First-principles data

Task: estimate the PBEsol result for LiF (space group Fm-3m).
Answer: calculated Eg (direct) 9.127 eV
As measured, it has a band gap of 14.4 eV.

Task: estimate the rSCAN result for InGaAlAs3 (space group P3m1).
Answer: calculated Eg (direct) 0.623 eV

Q: What does GW (G0W0@PBE) give for Li2ClI (space group R-3m)?
A: The calculated Eg (direct) is 5.261 eV.

Task: estimate the LDA result for HfZrBr4Cl4 (space group P2, No. 3) (+3% [100] uniaxial strain).
Answer: calculated Eg (direct) 2.782 eV

Q: What does GW (G0W0@PBE) give for hexagonal lanthanum oxide?
A: The calculated Eg (direct) is 5.521 eV.
When La2O3 (C-form, Ia-3) is measured, the optical gap is 5.6 eV (film, onset of strong absorption, UV absorption edge).

Task: estimate the HSE06@PBE result for Ca2BiNbO6 (space group I4/m, No. 87).
Answer: calculated Eg (direct) 3.359 eV

Task: estimate the HSE06@PBE result for perovskite barium stannate (relaxed from Pm-3m).
Answer: calculated Eg (direct) 2.947 eV
In experiments on BaSnO3 (Pm-3m), the smallest direct gap is 3.1 eV (cubic perovskite, single crystal, optical transmission).

Q: What does LDA give for tungsten disulfide (WS2) (space group P63/mmc, No. 194) (+2% biaxial (0001) strain at constant perpendicular cell length)?
A: The calculated Eg (direct) is 1.564 eV.
Experiment gives unstrained WS2 (P63/mmc) a smallest direct gap of 2.0 eV (300 K, A exciton transition energy, exciton binding not added).

Task: estimate the HSE06@PBE result for Mg2GeSiN4 (space group Pc, No. 7).
Answer: calculated Eg (direct) 5.024 eV

Task: estimate the HSE03 result for ordered Ge0.5Si0.5O2 (space group Cmmm, No. 65) (biaxially strained by -2% in the (001) plane).
Answer: calculated Eg (direct) 4.993 eV

Task: estimate the PBE result for PbY2ZrO6 (space group R32, No. 155) (in the PbSc2ZrO6 lattice).
Answer: calculated Eg (direct) 1.858 eV

Task: estimate the PBEsol result for TiSiC2 (space group R3m, No. 160) (biaxially strained by -1.5% in the (0001) plane).
Answer: calculated Eg (direct) 1.316 eV